Crystal; Symmetry; System; Theory; Remark; Result; lab value
tungsten molybdenum sulfide WMoS₄; -; 2D sheet, in-plane uniaxial ε = -2%, ⊥ shortest lattice translation; r2SCAN; -; ionisation energy 6.00 eV; -
TiMoN; I-4m2; -1.6% biaxial strain in the (001) plane; LDA; -; density of states N(E) averaged over approximately EF ± 0.2 eV 0.501 states/eV per atom; -
HfSi5N8; I-4; -; PBE; -; "crystal density 4.792 g/cm³; mean nearest-neighbour (NN) spacing 1.767 Å; lattice constant a 6.703 Å; length of lattice vector c 6.648 Å; mean distance between the hafnium site and the 4 closest atoms 1.995 Å"; -
Fe-Sn compound FeSn₂; Fmmm, No. 69; [001] axis strained by +2%, remaining dimensions unchanged; SevenNet-0 (machine-learned potential); -; "energy relative to the unstrained structure 3.047 meV/atom; uniaxial stress (tension positive) 2.567 GPa"; -
titanium nitride TiN; -; -; PBEsol; -; "density of states N(E) averaged over approximately EF ± 0.2 eV 0.403 states/eV per atom; average Fermi velocity 7.320 10⁵ m/s"; -
AlAsBSb; R3m, No. 160; -; PET-OMAD-S (machine-learned potential); -; "G_VRH 48.16 GPa; Young's modulus (Voigt–Reuss–Hill average) 120.2 GPa; elastic stiffness constant C11 147.9 GPa; elastic stiffness constant C12 46.09 GPa; elastic stiffness constant C13 37.15 GPa; elastic stiffness constant C33 181.6 GPa"; -
Se₅Te₃W₄; Cm, No. 8; (100) in-plane biaxial strain of +2.4%; rev-vdW-DF2; -; calculated bandgap energy 0.64 eV; -
magnesium zinc oxide Mg₃ZnO₄; P3̄m1, No. 164; P3̄m1 site ordering, fraction of unlike pairs = 25%; SevenNet-l3i5+D3(BJ) (machine-learned potential); -; E − E(P6̄m2 ordering) 0.947 meV/atom; -
In6P3As2Sb; P1; -; LDA; doubtful: it includes the strain energy of another functional's geometry; formation energy -0.17 eV atom⁻¹; -
indium gallium scandium nitride InGa₂ScN₄; P3m1, No. 156; -; PET-MAD-S 1.6 (machine-learned potential); -; formation energy -0.77 eV atom⁻¹; -
hafnium silicide HfSi; Cmmm, No. 65; relaxed from Cmmm; PBE; -; V/N 17.7 Å³ per atom; HfSi (Pnma): volume 16.97 Å³/atom (diffraction)
Ba₂O₆SbTa; P4/mmm, No. 123; -; PET-OMat-S (machine-learned potential); -; V/N 15.6 Å³ per atom; -
Al₂AsSb; P4̄m2, No. 115; (001) in-plane biaxial strain of +1%; SevenNet-l3i5 (machine-learned potential); without LO-TO splitting; ω_max(Γ) 324 cm⁻¹; -
titanium oxide TiO₂; Pnma, No. 62; (001) in-plane biaxial strain of -3%; MACE-MPA-0 (machine-learned potential); doubtful; "energy relative to the unstrained structure 8.949 meV/atom; direction-averaged in-plane stress σip (positive for tension) -2.024 GPa"; -
GaSb; Fm-3m; -; rev-vdW-DF2; -; formation energy 0.04 eV atom⁻¹; GaSb (ZnS type, F-43m): formation enthalpy -41.7 kJ/mol (298 K)
Al₂B₂GaN₅; R3m, No. 160; -; PET-OMat-S (machine-learned potential); -; B0 223 GPa; -
AsFeOsSb₃; Pm, No. 6; -; SevenNet-l3i5 (machine-learned potential); -; V/N 19.6 Å³ per atom; -
Ag-Au-Pb compound Ag₃Au₃Pb₂; R3m, No. 160; -; PET-OMat-S (machine-learned potential); without LO-TO splitting; ω_max(Γ) 106 cm⁻¹; -
Cd4SSe2Te; Pm; +2% biaxial strain in the (001) plane; PET-MAD-S 1.6 (machine-learned potential); -; "energy relative to the unstrained structure 4.779 meV/atom; direction-averaged in-plane stress σip (positive for tension) 1.307 GPa"; -
As₂B₃P; Imm2, No. 44; (100) in-plane biaxial strain of +0.8%; PBEsol+D3(BJ); -; V/N 12.8 Å³ per atom; -
O₆PtSSr₂; C2/m, No. 12; -; HSE06@PBE; -; calculated smallest direct gap 4.053 eV; -
barium tin titanium oxide Ba₃SnTi₂O₉; P4/mmm, No. 123; external pressure of 15 GPa; PBEsol; -; electron effective mass 0.58 m_0; -
zirconium ruthenium nitride ZrRuN₂; P4/mmm, No. 123; at the lattice parameters of ZrCrN₂; HSE06; -; largest local spin magnetic moment μ_spin 0.238 Bohr magnetons; -
Ga₄PSb₃; Pmm2, No. 25; at the lattice parameters of In₄PSb₃; SCAN; -; calculated bandgap energy 0.00 eV; -